Calculated properties

When AgFe(CO3)2 (R-3) is calculated with r2SCAN+U, the incompressibility is 87 GPa.

When CeVO4 (#141) is calculated with r2SCAN+U, the incompressibility is 114 GPa. Measurements on CeVO4 (I41/amd) find a bulk modulus of 125 GPa (zircon, powder, 300 K, high-pressure synchrotron XRD).

When Ca2MoO4F (C2/m) is calculated with r2SCAN+U, the incompressibility is 106 GPa.

When Sc2Pd2Si (#15) is calculated with r²SCAN, the incompressibility is 127 GPa.

We ran r²SCAN on B2O3-I and found that its incompressibility is 52 GPa. In the lab, B2O3 (Cmc21) shows a bulk modulus of 169 GPa (powder, synchrotron X-ray diffraction in a diamond anvil cell).

We ran r2SCAN+U on CrSnO4 (#12) and found that its incompressibility is 213 GPa.

We ran r2SCAN+rVV10 on SnSb6Te10 (#166) and found that its incompressibility is 33 GPa.

When YRuZn4 (#216) is calculated with r²SCAN, the incompressibility is 122 GPa.

When BaSrYSbO6 (#216) is calculated with r²SCAN, the incompressibility is 142 GPa.

When CrMn2Rh9 (#123) is calculated with r²SCAN, the incompressibility is 225 GPa.

We ran r²SCAN on YbSi2 (#141) and found that its incompressibility is 71 GPa.

We ran r²SCAN on ScNiRhIr (#47) and found that its incompressibility is 209 GPa.

We ran r2SCAN+U+rVV10 on CsTiCl3 (#12) and found that its incompressibility is 20 GPa.

When La2GaAl7 (#115) is calculated with r²SCAN, the incompressibility is 71 GPa.

We ran r²SCAN on MoRu2 (#12) and found that its incompressibility is 306 GPa.

When Sr4Nb2O9 (#2) is calculated with r²SCAN, the incompressibility is 117 GPa.

When Ta2AlB6 (#191) is calculated with r²SCAN, the incompressibility is 275 GPa.

We ran r²SCAN on Ca2Au3Al5 (Cmc21) and found that its incompressibility is 87 GPa.

When AgCd2AlO4 (#121) is calculated with r²SCAN, the incompressibility is 113 GPa.

We ran r²SCAN on Sc4RhAu3 (#47) and found that its incompressibility is 123 GPa.

We ran r2SCAN+rVV10 on ThNI (#129) and found that its incompressibility is 39 GPa.

We ran r²SCAN on Hf2PdPt3 (#99) and found that its incompressibility is 198 GPa.

We ran r²SCAN on Pr3Ni (Pnma) and found that its incompressibility is 38 GPa.

We ran r²SCAN on 3R-CuScO2 and found that its incompressibility is 150 GPa.